* delta′-Ti2N [I41/amd]: HSE12s atomic volume 12.3 Å³/atom [lab value: volume = 12.58 Å³/atom (diffraction)]
* MgY₂Cu [P4/mmm]: r2SCAN volumetric mass density 4.517 g cm⁻³, mean NN distance 3.088 Å, lattice parameter a 3.520 Å, cell parameter along the c axis 7.885 Å, average distance from the Cu site to its 8 nearest neighbors 2.992 Å
* gallium(II) selenide [Pnnm]: DD-RSH-CAM calculated direct band gap 2.575 eV [lab value: GaSe (hexagonal layered): smallest direct gap = 2.2 eV]
* Sc₃Bi₂Se [Immm]: LDA (VWN) calculated bandgap 0.00 eV